Simulation summary

- C₆H₈N₈O₈ (C2/m, #12): PET-OMAD-S+D3(BJ) (machine-learned potential) cell volume per atom 9.4 Å³ per atom [experimental value: volume 9.69 Å³/atom (294 K, diffraction)]
- Pb4Sn2S3Se3 (Cm), -0.5% biaxial strain in the (100) plane: PBEsol cell volume per atom 26.3 Å³ per atom